compound; symmetry; system; functional; remark; result; expt.
CsRb2At3; P-3m1; +1% biaxial strain in the (0001) plane, other dimensions held; MS0; -; "strain energy 0.653 meV per atom; mean in-plane stress (negative in compression) 0.192 GPa"; -
tetragonal Pt4Ni6LiAu; I4/mmm, tetragonal; -; MACE-MPA-0 (machine-learned potential); -; ΔHf -0.1 eV atom⁻¹; -
trigonal CaAg2Te2; P-3m1, trigonal; -; DFT (PBEsol); -; "hole conductivity effective mass (directional harmonic mean) 0.211 m₀; polycrystalline shear modulus in the Voigt-Reuss-Hill approximation 14.39 GPa; Young's modulus (Voigt–Reuss–Hill average) 39.41 GPa; elastic tensor component C11 76.61 GPa; elastic tensor component C12 40.78 GPa"; -
Cr6AlGe; Pm-3; on the lattice of Mo6AlGe; DFT (r2SCAN); -; "average nearest-neighbor distance ⟨dNN⟩ 2.211 Å; average Cr-site bond length (14 nearest neighbors) 2.882 Å"; -
HfSiCSn; R3m; on the lattice of GeSiCSn; hybrid DFT (HSE06); -; lowest Γ-point phonon frequency excluding acoustic modes (imaginary reported as negative) -222.4 cm-1; -
hexagonal TaAuCu; P-6m2, hexagonal; -; DFT (PBEsol); -; elastic Debye temperature θD 303.6 K; -
tetragonal InAl2P3; I-4m2, tetragonal; +2% uniaxial strain along [001]; DFT (PBEsol); without LO-TO splitting; highest phonon wavenumber at q = 0 (without LO–TO splitting) 430 cm-1; -
alpha-SnO; P4/nmm; -1% uniaxial strain along [110]; r2SCAN+D3(BJ); -; "cell length a 3.776 Å; lattice parameter c 4.800 Å; volumetric mass density 6.537 g cm⁻³; average nearest-neighbor distance ⟨dNN⟩ 2.212 Å; shortest O–X distance (X in the first shell) 2.212 Å; longest O bond length in the first coordination shell 2.212 Å"; "unstrained SnO (romarchite, P4/nmm): a = 3.79, c = 4.83 Å; unstrained SnO (tetragonal, P4/nmm): density = 6.446 g/cm³"
hexagonal ZrAgGa; P63/mmc, hexagonal; -; optPBE-vdW; -; density of states within about 0.4 eV of the Fermi energy 0.704 states/eV per atom; -
A15 Nb3Ge; Pm-3n; -1.5% uniaxial strain along [110]; hybrid DFT (HSE06); -; "density of states within about 0.2 eV of the Fermi energy 0.874 states/eV per atom; uniaxial stress (tension positive) -2.095 GPa"; -
tetragonal Ca4AsSeSCl; I-4m2, tetragonal; +1% uniaxial strain along [100]; r2SCAN+D3(BJ)-ATM; -; average volume per atom 25 A^3/atom; -
cubic TaNiCo4; F-43m, cubic; -; PBEsol+DMFT; -; "largest persistent d-electron local moment in the paramagnet 0.475 μB; largest instantaneous d-electron local moment 1.507 μB; mass enhancement m*/m 1.828"; -
L12 MnPt3; Pm-3m; -0.8% biaxial strain in the (110) plane; DFT (r2SCAN); -; net magnetic moment μ 1.2 Bohr magnetons per atom; unstrained MnPt3 (Pm-3m): saturation moment per atom = 1.01 μB
tetragonal LaCr2Si2C; P4/mmm, tetragonal; +0.5% uniaxial strain along [001]; rMS-RPBEl; -; average volume per atom 14 A^3/atom; -
hexagonal TiPtGe; P-6m2, hexagonal; -; MS-B86bl; -; average volume per atom 15 A^3/atom; -
AlSb; F-43m; at 3 GPa; optB88-vdW; -; computed Eg (direct) 1.740 eV; AlSb (zincblende, F-43m) at ambient pressure: smallest direct gap = 2.22 eV (298 K, electroreflectance)
tetragonal MgAuZn2Se4; I-42m, tetragonal; +2.4% biaxial strain in the (001) plane; PET-OMAD-S (machine-learned potential); -; average volume per atom 24 A^3/atom; -
rhombohedral BaBiO3; R-3, rhombohedral; +2.25% biaxial strain in the (11-20) plane; PET-MAD-S 1.6 (machine-learned potential); -; average volume per atom 17 A^3/atom; unstrained BaBiO3 (R-3): volume = 16.58 Å³/atom (diffraction)
hexagonal Ta3ZrC4; P-6m2, hexagonal; -; DFT (r2SCAN); -; electron-phonon resistivity at 300 K 52 μΩ cm; -
trigonal Ga5AlN2Sb4; P3m1, trigonal; -; rVV10; -; density of states within about 0.4 eV of the Fermi energy 0.161 states/eV per atom; -
LiLa2CuO2S2; P-4m2; +0.8% biaxial strain in the (100) plane; DFT (r2SCAN); -; "lattice parameter c 8.629 Å; volumetric mass density 5.329 g cm⁻³; average nearest-neighbor distance ⟨dNN⟩ 2.383 Å; shortest O–X distance (X in the first shell) 2.358 Å; longest O bond length in the first coordination shell 2.374 Å; out-of-plane strain ε⊥ for the (100) orientation -0.426 %"; -
trigonal MgAgCl3; P-31m, trigonal; -; DFT (PBEsol); doubtful; hole conductivity effective mass (directional harmonic mean) 1.636 m₀; -
trigonal SrMn2Sb2; P-3m1, trigonal; -; DFT (PBEsol); not the ground state; "density of states within about 0.2 eV of the Fermi energy 1.215 states/eV per atom; spin polarization around the Fermi energy -51.60 %"; -
cubic V2NbFe; Fm-3m, cubic; -; HISS; -; average volume per atom 13 A^3/atom; -